Simulation summary

[HSE03+SOC] Al3Ni2V (#123): D(E) averaged from about 0.2 eV below to about 0.2 eV above E_F = 0.333 states/eV per atom
[r²SCAN] BaIn2Se3Te (#5): lowest optical-branch frequency at the BZ center (negative for an imaginary mode) = 33.18 cm-1, ε_∞ (isotropic average) = 6.054, isotropically averaged refractive index n(λ → ∞) = 2.461
[mBJ] LaO8Y3 (#8): average electron effective mass = 1.34 m_0
[rSCAN] S7SeSn3Ti (#160): calculated E_g^dir = 0.791 eV
[PET-OMat-S (machine-learned potential)] aluminum monoxycarbide (#166), ε_biax = +0.75% in the (10-10) plane: volume per atom = 10 Å3/atom
[HSE06] Li2MgI4 (Cmmm), on the lattice of Li2CdI4: calculated VBM–CBM gap = 4.4 eV
[r²SCAN] CdAg2SnTe4 (I-42m): volume per atom = 34 Å3/atom
[vdW-DF3-opt1] C5Mo2Si3 (#160), -1% [0001] uniaxial strain: volume per atom = 11 Å3/atom
[PET-OMAD-S (machine-learned potential)] SnGeSi2O8 (P2/m): G_Hill = 142.4 GPa, isotropic Young's modulus in the Voigt–Reuss–Hill (VRH) scheme = 358.2 GPa, ν_VRH = 0.257, aggregate compressional wave velocity V_P = 8.814 km s⁻¹, polycrystalline transverse sound velocity = 5.038 km s⁻¹, elastic-constant Debye temperature T_D = 793.7 K
[PBEsol] CaCuGe (P4/nmm) (remark: without LO-TO splitting): ω_max(Γ) = 222 cm-1
[r²SCAN] WTiSiGe3 (C2): D(E) averaged from about 0.2 eV below to about 0.2 eV above E_F = 0.336 states/eV per atom, free-carrier plasma energy averaged over all directions = 2.989 eV, mean ρ_0 × λ over crystal directions = 24.70 10⁻¹⁶ Ω m²
[DD-PBE0] wurtzite indium phosphide: calculated VBM–CBM gap = 1.2 eV [experiment: InP (P63mc): band gap 1.42 eV (nanostructure, 300 K, photoluminescence)]
[PBEsol] Al3CoGe2Sc3 (#189), ε_biax = +1.5% in the (10-10) plane: calculated VBM–CBM gap = 0.0 eV
[r²SCAN+SOC] HfNbCS (P-6m2): volume per atom = 14 Å3/atom
[PBEsol] CoIr3Ta2 (#166): E_f = -0.3 eV/atom
[HSEsol] NiAs-type chromium(II) sulfide, keeping the NbS lattice (remark: doubtful): lowest optical-branch frequency at the BZ center (negative for an imaginary mode) = -649.1 cm-1
[GFN1-xTB (tight binding)] InGa4P3As2 (Imm2): volume per atom = 23 Å3/atom
[AM05] Mn2W (#12): magnetic moment per atom = 0.8 μB/atom
[MACE-MPA-0 (machine-learned potential)] Zr2Fe2Sn (Cmmm): bulk modulus B = 104 GPa
[r²SCAN] Ge2STe (#122): ρ = 4.893 g/cm3, average nearest-neighbour interatomic distance = 2.644 Å, unit cell dimension a = 7.133 Å, c = 8.135 Å, mean bond length between the Ge site and its 4 nearest neighbours = 2.726 Å
[PBEsol] Li2NaRh3Sn3Zr3 (#44), P = 9 GPa: volume per atom = 16 Å3/atom
[HSE06] Cu3OS3Sr (#6): E_f = -0.7 eV/atom
[r²SCAN] In2Mg2O5 (#160), +1.5% [0001] uniaxial strain: lowest optical-branch frequency at the BZ center (negative for an imaginary mode) = 65.48 cm-1, ε_∞ (isotropic average) = 3.659, isotropically averaged refractive index n(λ → ∞) = 1.913, birefringence (n_e − n_o) = -0.055
[PET-MAD-S 1.6 (machine-learned potential)] At4AuIn (#82), keeping the AgInAt4 lattice (remark: without LO-TO splitting): ω_max(Γ) = 157 cm-1
[PBEsol] RbAgAsCl6 (C2): lowest optical-branch frequency at the BZ center (negative for an imaginary mode) = 25.68 cm-1
[r²SCAN] AlAuTi (#71): E_f = -0.5 eV/atom
[PBEsol] ClCs2F3Pd (#38): lowest optical-branch frequency at the BZ center (negative for an imaginary mode) = 50.88 cm-1, ε_∞ (isotropic average) = 2.597, isotropically averaged refractive index n(λ → ∞) = 1.611
[HSE06+BSE] alpha-Si3N4 (P31c): RI at 589 nm (incl. excitons) = 2.100 [experiment: refractive index 2.1 (α, single crystal)]
[SevenNet-0 (machine-learned potential)] CuGe2La2Pd (#187) (remark: without LO-TO splitting): ω_max(Γ) = 188 cm-1
[r²SCAN] FeHfInIr (#216), ε_biax = -2.4% in the (110) plane: lowest optical-branch frequency at the BZ center (negative for an imaginary mode) = 161.2 cm-1
[LDA] Rh5Ti (#65): D(E) averaged from about 0.2 eV below to about 0.2 eV above E_F = 1.046 states/eV per atom
[DD-RSH-CAM] CaCl4In2 (#12): calculated E_g^dir = 4.818 eV